Simulation summary

Compound; Space group; Case; Method; Remark; ΔH_f [eV/atom]; experiment
Ir1 Pd3; Pm3̄m, cubic; -; DFT-LDA; -; 0.13; -
Ag1 Al3 Co1 Ni1; I4/mmm, tetragonal; -; PET-OMat-S (machine-learned potential); -; -0.43; -
Ag1 In1 Se2; Imma, orthorhombic; -; DFT (PBEsol); -; -0.32; Ag1 In1 Se2 (I-42d): formation enthalpy -0.6265 eV/atom
NiAs-type PtSb; P6₃/mmc, hexagonal; -; TM; -; -0.41; formation enthalpy -105 kJ/mol (298.15 K, direct synthesis calorimetry)
SbFeO3; Pnma; -; DFT (PBEsol); "not the ground state; doubtful"; -1.20; -
Bi2 Sb2 Se3; R3̄m, rhombohedral; -; PET-OMAD-S+D3(BJ) (machine-learned potential); -; -0.27; -
Be3 Hg1 S3 Te1; R3m, rhombohedral; -; SOGGA; -; -0.65; -
In3 Ir1 Nb3 Pd1; P6̄, hexagonal; -; SevenNet-l3i5 (machine-learned potential); -; -0.21; -
Fe2 Mn1 Pt1; Fm3̄m, cubic; -; rVV10; -; 0.06; -
Ga1 Ge2 Ni9; I4/mmm, tetragonal; I4/mmm order with 67% unlike pairs; SevenNet-l3i5 (machine-learned potential); -; -0.29; -
Cr1 Cu1 Ga2 Ir2 Ti2; P4̄m2, tetragonal; -; MS-PBEl; doubtful: it includes the strain energy of another functional's geometry; -0.59; -
Ir1 Sb1 Se1; P2₁/c, monoclinic; -; TM; doubtful: it includes the strain energy of another functional's geometry; -0.43; -
Ir2 Pt1 Zr1; P4/mmm, tetragonal; -; PET-OMAD-S (machine-learned potential); -; -0.84; -
C2 Hf3 N2 Nb1; R3̄m, rhombohedral; -; DFT (PBEsol); -; -1.44; -
S1 Sb4 Sc5; Immm, orthorhombic; -; MACE-MPA-0 (machine-learned potential); -; -1.09; -
monoclinic Cu₂GeS₃; -; -; vdW-DF-C09; doubtful: it includes the strain energy of another functional's geometry; -0.48; formation enthalpy -213.7 kJ/mol (298 K, EMF with Cu4RbCl3I2 solid electrolyte)
CH₄; I4̄3m, cubic; -; DFT-LDA; -; -0.30; -
Nb2 S1 Si1 Te1; P3m1, trigonal; -; HSE06+D3(BJ); doubtful: it includes the strain energy of another functional's geometry; -0.62; -
Co1 Mn1; P4/mmm, tetragonal; -; DFT (PBEsol); not the ground state; -0.01; -
Ag2 Si2 U1; P4/nmm, tetragonal; -; PET-OMat-S (machine-learned potential); -; 0.08; -
Ag1 Au1 Lu1; I4mm, tetragonal; -; r2SCAN meta-GGA; -; -0.66; -
ordered LaSi₀.₂₅Ge₀.₇₅; Cm, monoclinic; -; SevenNet-l3i5 (machine-learned potential); -; -0.82; -
As1 Hg1 P1 Sr2; Cmc2₁, orthorhombic; -; PBEsol+D3; doubtful: it includes the strain energy of another functional's geometry; -0.92; -
Au1 Mg3 Si2 Y3; P6̄2m, hexagonal; -; HSE06 hybrid DFT; doubtful: it includes the strain energy of another functional's geometry; -0.76; -